CdZn3S3Se (space group R3m) by SevenNet-0 (machine-learned potential) (remark: without LO-TO splitting) → highest phonon wavenumber at q = 0 (without LO–TO splitting) 277 1/cm
tetragonal K2OsCl5Br (space group I4mm) by SevenNet-l3i5 (machine-learned potential) (remark: without LO-TO splitting) → highest phonon wavenumber at q = 0 (without LO–TO splitting) 315 1/cm
trigonal AgAlS2 (silver thioaluminate) (space group P3m1), +2% strain applied along the [1-100] axis by DFT-PBEsol (remark: without LO-TO splitting) → highest phonon wavenumber at q = 0 (without LO–TO splitting) 439 1/cm
rhombohedral SrMgSe2 (strontium magnesium selenide) (space group R-3m), biaxial ε_∥ = -1.5%, (0001) plane by DFT-PBEsol (remark: without LO-TO splitting) → highest phonon wavenumber at q = 0 (without LO–TO splitting) 260 1/cm
tetragonal Ni2Cu2N (nickel copper nitride) (space group P4/mmm) by SevenNet-0 (machine-learned potential) (remark: without LO-TO splitting) → highest phonon wavenumber at q = 0 (without LO–TO splitting) 719 1/cm
galena (lead monosulfide) by PET-OMat-S (machine-learned potential) (remark: without LO-TO splitting) → highest phonon wavenumber at q = 0 (without LO–TO splitting) 42 1/cm [lab value: highest zone-centre phonon = 65.04 cm⁻¹ (300 K, zone-centre TO phonon)]
orthorhombic Ta2O5 (ditantalum pentoxide) (space group Pmmn), biaxial ε_∥ = +0.75%, (001) plane by PET-OMat-S (machine-learned potential) (remark: without LO-TO splitting) → highest phonon wavenumber at q = 0 (without LO–TO splitting) 947 1/cm
Ba2PbTiO6 (space group Fm-3m) by DFT-PBE (remark: without LO-TO splitting) → highest phonon wavenumber at q = 0 (without LO–TO splitting) 693 1/cm
tetragonal LuTaO4 (lutetium orthotantalate) (space group I41/amd) by DFT-PBEsol (remark: without LO-TO splitting) → highest phonon wavenumber at q = 0 (without LO–TO splitting) 937 1/cm
trigonal ordered GaP0.5As0.5 (space group P3m1), strained +4.5% in shear between [11-20] and [1-100] by DFT-r2SCAN (remark: without LO-TO splitting) → highest phonon wavenumber at q = 0 (without LO–TO splitting) 357 1/cm
tetragonal Ba2AlNbSe6 (barium aluminum niobium selenide) (space group P4/mmm) by PET-OMat-S (machine-learned potential) (remark: without LO-TO splitting) → highest phonon wavenumber at q = 0 (without LO–TO splitting) 215 1/cm
hexagonal MoSSe (space group P63mc) by PBE+D3(BJ) (remark: without LO-TO splitting) → highest phonon wavenumber at q = 0 (without LO–TO splitting) 438 1/cm [lab value: MoSSe (Janus 2H-type monolayer, P3m1): highest zone-centre phonon = 444 cm⁻¹ (monolayer, 10 K, Raman)]
NbTeSe, atomically thin sheet by DFT-PBE (remark: without LO-TO splitting) → highest phonon wavenumber at q = 0 (without LO–TO splitting) 269 1/cm
cubic BaZnFeH6 (barium zinc iron hydride) (space group F-43m) by SevenNet-0 (machine-learned potential) (remark: without LO-TO splitting) → highest phonon wavenumber at q = 0 (without LO–TO splitting) 1639 1/cm
wurtzite boron monoarsenide (space group P63mc), biaxial ε_∥ = -1%, (0001) plane by DFT-PBE (remark: without LO-TO splitting) → highest phonon wavenumber at q = 0 (without LO–TO splitting) 695 1/cm [lab value: unstrained BAs (zinc blende, F-43m): highest zone-centre phonon = 697.7 cm⁻¹ (single crystal, Raman spectroscopy)]
tetragonal GeSi2 (space group I-4m2), under biaxial strain of +1% in the (001) plane, other dimensions fixed by MACE-MPA-0 (machine-learned potential) (remark: without LO-TO splitting) → highest phonon wavenumber at q = 0 (without LO–TO splitting) 380 1/cm
monoclinic AuScO3 (gold scandium oxide) (space group C2/c) by SevenNet-0 (machine-learned potential) (remark: without LO-TO splitting) → highest phonon wavenumber at q = 0 (without LO–TO splitting) 594 1/cm
cubic ordered ZnSe0.25S0.75 (space group P-43m) by DFT-PBEsol (remark: without LO-TO splitting) → highest phonon wavenumber at q = 0 (without LO–TO splitting) 310 1/cm
cubic K2CuSbCl6 (space group Fm-3m) by SevenNet-l3i5 (machine-learned potential) (remark: without LO-TO splitting) → highest phonon wavenumber at q = 0 (without LO–TO splitting) 274 1/cm
GaP (gallium monophosphide), uniaxially strained by +2% along [110], zero transverse strain by GFN1-xTB (tight binding) (remark: without LO-TO splitting) → highest phonon wavenumber at q = 0 (without LO–TO splitting) 295 1/cm [lab value: unstrained GaP (zincblende, F-43m): highest zone-centre phonon = 365 cm⁻¹ (quoted experimental phonon frequency)]
rhombohedral In4GaAl2P7 (indium gallium aluminum phosphide) (space group R3m) by MACE-MPA-0+D3(BJ) (machine-learned potential) (remark: without LO-TO splitting) → highest phonon wavenumber at q = 0 (without LO–TO splitting) 444 1/cm
tetragonal Ni5Zn4Si (nickel zinc silicide) (space group P4/mmm) by PET-OMat-S (machine-learned potential) (remark: without LO-TO splitting) → highest phonon wavenumber at q = 0 (without LO–TO splitting) 343 1/cm
trigonal ordered W0.5Mo0.5S2 (space group P-3m1), under biaxial strain of +1% in the (0001) plane, other dimensions fixed by PBE+D3(BJ) (remark: without LO-TO splitting) → highest phonon wavenumber at q = 0 (without LO–TO splitting) 463 1/cm
monoclinic ordered Sc0.8In0.2N (space group C2/m) by SevenNet-l3i5 (machine-learned potential) (remark: without LO-TO splitting) → highest phonon wavenumber at q = 0 (without LO–TO splitting) 607 1/cm
orthorhombic MgCdGe2O6 (space group Pmn21) by PET-OMAD-S (machine-learned potential) (remark: without LO-TO splitting) → highest phonon wavenumber at q = 0 (without LO–TO splitting) 723 1/cm
tetragonal SrTiO3 (strontium titanium trioxide) (space group P4mm) by DFT-PBEsol (remark: without LO-TO splitting) → highest phonon wavenumber at q = 0 (without LO–TO splitting) 544 1/cm [lab value: SrTiO3 (cubic perovskite, Pm-3m): highest zone-centre phonon = 546 cm⁻¹ (earlier experimental reports)]
trigonal Ag-Sn compound Ag2Sn3 (space group P-3m1) by DFT-PBE (remark: without LO-TO splitting) → highest phonon wavenumber at q = 0 (without LO–TO splitting) 121 1/cm
KScHf2O6 (space group Amm2) by SevenNet-0 (machine-learned potential) (remark: without LO-TO splitting) → highest phonon wavenumber at q = 0 (without LO–TO splitting) 787 1/cm
InP (indium monophosphide), strained +3.6% in shear between [110] and [001] by Vashishta (force field) (remark: without LO-TO splitting) → highest phonon wavenumber at q = 0 (without LO–TO splitting) 323 1/cm [lab value: unstrained InP (zinc blende, F-43m): highest zone-centre phonon = 302 cm⁻¹ (confocal micro-Raman)]
tetragonal Ti2Fe4SnC (titanium iron tin carbide) (space group P4/mmm) by SevenNet-l3i5 (machine-learned potential) (remark: doubtful: it relaxed to a cell whose proportions differ from the given one's by over 8%; without LO-TO splitting) → highest phonon wavenumber at q = 0 (without LO–TO splitting) 295 1/cm
marcasite ruthenium diphosphide, +1% strain applied along the [100] axis by DFT (LDA) (remark: without LO-TO splitting) → highest phonon wavenumber at q = 0 (without LO–TO splitting) 511 1/cm
cubic Pd-Ag-Cu compound Pd2AgCu (space group Fm-3m) by DFT-PBE (remark: without LO-TO splitting) → highest phonon wavenumber at q = 0 (without LO–TO splitting) 192 1/cm